Crystal & Space group & Case & experiment & Method & Remark & V/N [A^3/atom] \\
\hline
Al$_2$As$_3$Ga$_2$P & P$\bar{4}$m2, No. 115 & - & - & GFN1-xTB (tight binding) & - & 22.6 \\
GaInN2 & Cm & - & - & PBE & - & 13.8 \\
MgZnO2 & Cm & -1.5% biaxial strain in the (001) plane & - & PET-OMat-S+D3(BJ) (machine-learned potential) & - & 11.8 \\
BaAg2O2 & I41/amd & +1% biaxial strain in the (110) plane & - & PW91 & - & 19.5 \\
Sn3GeO8 & C2/m & - & - & rigid-ion Morse (force field) & - & 11.3 \\
FeO & Fm-3m & started as I4/mmm & volume = 10.12 Å³/atom (298 K, diffraction) & PBEsol & - & 9.6 \\
Al$_2$NbNi & I$\bar{4}$m2, No. 119 & - & - & PBE & - & 14.8 \\
AgO$_3$Y & P6$_3$cm, No. 185 & - & - & SCAN & - & 13.6 \\
Se$_4$SnTi & Imma, No. 74 & - & - & LDA & - & 23.8 \\
W2MoSi6 & C222 & +0.5% biaxial strain in the (001) plane & - & rev-vdW-DF2 & - & 13.6 \\
C$_4$Ge$_2$Pb$_3$Sn$_3$ & P3m1, No. 156 & P = 1.5 GPa & - & rev-vdW-DF2 & - & 21.3 \\
BiLi$_2$NbO$_6$ & R3, No. 146 & biaxial ε$_∥$ = +2%, (10$\bar{1}$0) plane & - & PBE & - & 11.7 \\
SrAl2TiO6 & P4/mmm & - & - & PBE & - & 10.1 \\
theta-NTa & P$\bar{6}$m2, No. 187 & - & volume = 10.78 Å³/atom (diffraction) & PET-OMat-S (machine-learned potential) & - & 11.0 \\
PtSe$_2$TaTe$_2$ & P2/m, No. 10 & - & - & PBE+D3(BJ) & - & 23.6 \\
CrMoS$_2$Se$_2$ & P3m1, No. 156 & biaxial ε$_∥$ = +1.2%, (0001) plane & - & rev-vdW-DF2 & - & 18.7 \\
Pb$_2$Se$_3$Sn & P$\bar{3}$m1, No. 164 & - & - & r2SCAN & - & 28.7 \\
In$_3$Ni$_2$ & P$\bar{3}$m1, No. 164 & - & volume = 17.65 Å³/atom (diffraction) & LDA & - & 16.9 \\
Ca$_2$O$_4$Ru & Cmce, No. 64 & - & Ca2O4Ru (Pbca): volume = 12.69 Å³/atom (diffraction) & LDA & doubtful & 11.8 \\
MgO$_3$Zn$_2$ & P6$_3$mc, No. 186 & P = 3 GPa & - & PBEsol & - & 11.6 \\
Al$_3$Co$_2$CuW$_2$ & Pmmm, No. 47 & P = 8 GPa & - & PBE & - & 12.9 \\
O$_8$Si$_3$Ti & P$\bar{4}$m2, No. 115 & - & - & SevenNet-0 (machine-learned potential) & - & 19.0 \\
ordered Mg$_{0.5}$Cd$_{0.5}$Se & R3m, No. 160 & - & - & RPBE+U & - & 29.4 \\
ordered Sn$_{0.375}$Si$_{0.625}$ & P$\bar{4}$3m, No. 215 & -1.2% [111] uniaxial strain & - & MACE-MPA-0 (machine-learned potential) & - & 25.6 \\
3C-CGe & - & - & - & r2SCAN & - & 11.9 \\
SnSi3Ge4 & Amm2 & at 1 GPa & - & PBE & - & 23.5 \\
ordered Hf$_{0.5}$Ti$_{1.5}$N & Pmn2$_1$, No. 31 & biaxial ε$_∥$ = -1.2%, (001) plane & - & PBEsol & - & 12.6 \\
HfO$_4$V & P4/mmm, No. 123 & - & - & CHGNet 0.3.0 (machine-learned potential) & - & 10.1 \\
CNNbW & Pmm2, No. 25 & - & - & PET-OMat-S (machine-learned potential) & - & 10.9 \\
MoReS$_2$Te$_2$ & P3m1, No. 156 & - & - & LDA & - & 19.8 \\
AgORb & I4/mmm, No. 139 & biaxial ε$_∥$ = -1.5%, (001) plane & unstrained AgORb (I4/mmm): volume = 23.74 Å³/atom (diffraction) & r2SCAN & - & 23.8 \\
Cs2SnI6 & Fm-3m & - & volume = 43.67 Å³/atom (293 K, diffraction) & PW91 & - & 48.1 \\